Y4NiPd2PtAs4 (Pm, no. 6) | r²SCAN | atomic volume: 19.6 Å³ per atom
Ca2RuH6 (Fm-3m, no. 225) | SevenNet-0 (machine-learned potential) | atomic volume: 10.5 Å³ per atom
BaRhPdBi2 (P21/m, no. 11) | SevenNet-0 (machine-learned potential) | atomic volume: 26.4 Å³ per atom
ordered BaGeAs0.5P1.5 (C2, no. 5) | r²SCAN | atomic volume: 26.6 Å³ per atom
Co5Ni3 (Cmmm) | MACE-MPA-0 (machine-learned potential) | atomic volume: 11.0 Å³ per atom
YBiV2O8 (I-4m2) | HSE06 | atomic volume: 13.8 Å³ per atom
Mg4Au3Cu (R-3m, no. 166) | PBEsol | atomic volume: 16.8 Å³ per atom
nickel dioxide (P63mc, no. 186) | PET-MAD-S 1.6+D3(BJ) (machine-learned potential) | atomic volume: 9.9 Å³ per atom
Co2ZnSi (Cmmm, no. 65) | TM | atomic volume: 10.8 Å³ per atom
Zn2SnSeS3 (Cm) | r²SCAN | atomic volume: 23.1 Å³ per atom
Cs2MgI4 (I4/mmm, no. 139) | MACE-MPA-0 (machine-learned potential) | atomic volume: 47.6 Å³ per atom
BaZn2InSn (P4/nmm, no. 129) | PBEsol | atomic volume: 24.5 Å³ per atom
ordered BaCaCdAs0.5P0.5Bi (Cm, no. 8) | PBEsol | atomic volume: 30.1 Å³ per atom
Fe3Co2Pd (P4/mmm, no. 123) | r²SCAN | atomic volume: 12.2 Å³ per atom
NaClF2 (R-3m, no. 166) | PET-MAD-S 1.6+D3(BJ) (machine-learned potential) | atomic volume: 16.6 Å³ per atom
L21 NbCo2Ga | PBEsol | atomic volume: 12.7 Å³ per atom [measured: volume 13.17 Å³/atom (diffraction)]
Rh5AgIn4 (P4/mmm, no. 123) | PET-MAD-S 1.6 (machine-learned potential) | atomic volume: 16.3 Å³ per atom
Zr2VN2 (C2/m) | MACE-MPA-0 (machine-learned potential) | atomic volume: 13.1 Å³ per atom
Li2BaGeO4 (I-42m, no. 121) | HSE06 | atomic volume: 13.0 Å³ per atom
BaNi2P3 (P21/c, no. 14) | PET-OMat-S (machine-learned potential) | atomic volume: 20.1 Å³ per atom
Zn2PbGeAs4 (C2) | r²SCAN | atomic volume: 24.6 Å³ per atom
Cd2Ge2PSb3 (C2) | PBEsol | atomic volume: 28.6 Å³ per atom
In2SnO5 (Cmcm, no. 63) | MACE-MPA-0+D3(BJ) (machine-learned potential) | atomic volume: 14.4 Å³ per atom
BeCdSn2As4 (I-42m, no. 121) | TPSS | atomic volume: 25.5 Å³ per atom
Cr6IrRh (Pm-3, no. 200) | SevenNet-l3i5 (machine-learned potential) | atomic volume: 12.5 Å³ per atom
K2H2SSe (P-1, no. 2) | MS-B86bl | atomic volume: 27.6 Å³ per atom
Ir4CoRu4 (Imm2, no. 44) | PET-OMat-S (machine-learned potential) | atomic volume: 13.8 Å³ per atom
ZrTi3Ni4In2Sb2 (C2) | HSE06 | atomic volume: 17.5 Å³ per atom
NiPtSi4 (P4/mmm, no. 123) | MACE-MPA-0 (machine-learned potential) | atomic volume: 15.0 Å³ per atom
Ru4RhPt3 (P4mm) | PET-OMAD-S (machine-learned potential) | atomic volume: 14.0 Å³ per atom
LiSrAs (Pnma, no. 62) | HSE06 | atomic volume: 23.1 Å³ per atom [measured: volume 23.13 Å³/atom (295 K, diffraction)]
ordered BaIn2.5Al0.5Ga (P-4m2, no. 115) | r²SCAN | atomic volume: 27.2 Å³ per atom